DFT results

Yb3Lu4O9 (C2/m) by HSE → volume 13.8 Å³ per atom
CrV$_{3}$N$_{4}$ (P$\bar{6}$m2), NM calculation by GGA-PBE → formation energy -0.99 eV per atom
orthorhombic KNbO$_{3}$ by r2SCANh → formation energy -2.78 eV per atom; vs measured: formation enthalpy -1336 kJ/mol (orthorhombic perovskite, powder, 298 K, oxide melt solution calorimetry with thermochemical cycle)
CoAlCr$_{2}$O$_{6}$ (R3) by GGA-PBE → density 5.15 g/cm³, energy above competing phases 22 meV/atom, cohesive energy 5.51 eV/atom